CaAu2 (Imma): theory against experiment

Volume
- calculated, MACE-MPA-0 (machine-learned potential): 23 Å³/atom
- calculated, PBEsol: 21.73 Å³/atom
- calculated, r2SCAN: 22.36 Å³/atom
- calculated, PET-OMat-S (machine-learned potential): 23 Å³/atom
- calculated, PBE: 23.02 Å³/atom
- calculated, SG4: 21.73 Å³/atom
- calculated, HSE06: 22.81 Å³/atom
- calculated, r²SCAN+rVV10: 21.95 Å³/atom
- expt.: 21.88 Å³/atom (diffraction)